Calculated properties

| compound | space group | case | functional | remark | result | lab value |
|---|---|---|---|---|---|---|
| copper molybdenum bromide (Cu2MoBr6) | R-3 | - | rVV10 | - | density of states within about 0.2 eV of the Fermi energy 0.531 states/eV per atom; DOS spin polarization near E_F 97.86 %; G_Hill 8.11 GPa; VRH Young's modulus 21.80 GPa; c11 44.82 GPa; c12 26.51 GPa | - |
| platinum selenide (PtSe) | P42/mmc | - | vdW-DF3-opt1 | - | density of states within about 0.2 eV of the Fermi energy 0.175 states/eV per atom; average v_F 2.262 10⁵ m/s | - |
| barium metaplumbate | R3m | - | DFT (LDA) | - | density of states within about 0.2 eV of the Fermi energy 0.232 states/eV per atom | - |
| RhPtAl2 | P4/mmm | - | DFT-r2SCAN | - | density of states within about 0.2 eV of the Fermi energy 0.248 states/eV per atom; average v_F 9.007 10⁵ m/s; G_Hill 90.40 GPa; VRH Young's modulus 237.3 GPa; Drude plasma energy ħω_p averaged over directions 6.802 eV; ħω_p,ab 5.177 eV | - |
| cadmium boride (Cd2B) | P-3m1 | - | DFT-HSE06 | - | density of states within about 0.2 eV of the Fermi energy 0.210 states/eV per atom | - |
| gamma-CuTi-type TiAg | - | shear strain of +2.4% between the [100] and [001] directions | DFT-PBEsol | - | density of states within about 0.2 eV of the Fermi energy 0.466 states/eV per atom; average v_F 3.852 10⁵ m/s; strain-induced change in total energy 1.988 meV/atom; shear stress 1.597 GPa | - |
| Mo-Ru compound MoRu2 | C2/c | using the MoNi2 cell parameters | AM05 | - | density of states within about 0.2 eV of the Fermi energy 0.696 states/eV per atom | - |
| CrB-type NbB | Cmcm | -0.8% biaxial strain in the (001) plane | DFT-PBEsol | - | density of states within about 0.2 eV of the Fermi energy 0.231 states/eV per atom; average v_F 6.057 10⁵ m/s; strain-induced change in total energy 2.717 meV/atom; mean in-plane normal stress in the tension-positive convention -4.957 GPa | - |
| Mg-Sc-Ni compound Mg2ScNi3 | P4/mmm | - | vdW-DF-cx | - | density of states within about 0.2 eV of the Fermi energy 0.599 states/eV per atom | - |
| karelianite (vanadium sesquioxide) | - | - | MGGAC | - | density of states within about 0.2 eV of the Fermi energy 0.453 states/eV per atom; DOS spin polarization near E_F 99.56 %; largest local spin magnetic moment μ_spin 1.892 Bohr magnetons | ordered moment = 1.2 μB (for V) |
| aluminum nickel phosphide (AlNiP) | I4/mmm | - | DFT-HSE06 | - | density of states within about 0.2 eV of the Fermi energy 0.305 states/eV per atom | - |
| Ti-Pd compound Ti5Pd | Cmmm | [100] axis strained by +3%, remaining dimensions unchanged | DFT (LDA) | - | density of states within about 0.2 eV of the Fermi energy 1.563 states/eV per atom | - |
| Sr2Au3Pb | R-3m | on the lattice of Sr2Au3Ge | optB88-vdW | doubtful | density of states within about 0.2 eV of the Fermi energy 0.388 states/eV per atom | - |
| PdAl | Pmmn | - | DFT-r2SCAN | - | density of states within about 0.2 eV of the Fermi energy 0.425 states/eV per atom; average v_F 7.158 10⁵ m/s | - |
| cobalt carbodiimide | P63/mmc | - | DFT (LDA) | - | density of states within about 0.2 eV of the Fermi energy 0.342 states/eV per atom | - |
| Mn-Fe-Ni compound Mn2FeNi | Pmm2 | external pressure of 4 GPa | DFT-HSE06 | - | density of states within about 0.2 eV of the Fermi energy 0.526 states/eV per atom; average v_F 4.055 10⁵ m/s | - |
| AlB2-type HfB2 | P6/mmm | +2.25% biaxial strain in the (10-10) plane | WC | - | density of states within about 0.2 eV of the Fermi energy 0.097 states/eV per atom; strain-induced change in total energy 18.61 meV/atom; mean in-plane normal stress in the tension-positive convention 13.13 GPa | - |
| Zr-Rh-Li compound ZrRh2Li | P4/mmm | shear strain of +2.4% between the [110] and [001] directions | DFT-r2SCAN | - | density of states within about 0.2 eV of the Fermi energy 0.432 states/eV per atom; average v_F 5.337 10⁵ m/s; strain-induced change in total energy 1.767 meV/atom; shear stress 1.586 GPa | - |
| Sr-Cd-Zn compound SrCdZn | P4/nmm | - | MS1 | - | density of states within about 0.2 eV of the Fermi energy 0.635 states/eV per atom | - |
| Er3InO | Pm-3m | - | HISS | - | density of states within about 0.2 eV of the Fermi energy 0.592 states/eV per atom; DOS spin polarization near E_F 24.03 %; largest local spin magnetic moment μ_spin 3.043 Bohr magnetons | - |
| titanium gallium boride (TiGaB) | P-6m2 | +1% equibiaxial strain in (0001), other strain components zero | DFT-PBEsol | - | density of states within about 0.2 eV of the Fermi energy 0.168 states/eV per atom; average v_F 3.176 10⁵ m/s; strain-induced change in total energy 3.604 meV/atom; mean in-plane normal stress in the tension-positive convention 4.673 GPa | - |
| cerium scandium silicide (CeScSi) | I4/mmm | -3% (001) biaxial strain | DFT-HSE06 | - | density of states within about 0.2 eV of the Fermi energy 0.334 states/eV per atom; DOS spin polarization near E_F 33.90 %; largest local spin magnetic moment μ_spin 1.223 Bohr magnetons | unstrained CeScSi (P-1): ordered moment = 1.51 μB (for Ce, 1.5 K, neutron powder diffraction) |
| TaMo4 | I4/mmm | - | DFT-PBEsol | - | density of states within about 0.2 eV of the Fermi energy 0.434 states/eV per atom; Drude plasma energy ħω_p averaged over directions 6.730 eV; ħω_p,ab 6.820 eV; ω_p ∥ c 6.548 eV; direction-averaged ρλ 9.293 10⁻¹⁶ Ω m²; ρλ figure of merit for basal-plane transport 9.246 10⁻¹⁶ Ω m² | - |
| In4SbP3 | Pm-3m | using the In4SbAs3 cell parameters | DFT-r2SCAN | - | density of states within about 0.2 eV of the Fermi energy 0.605 states/eV per atom | - |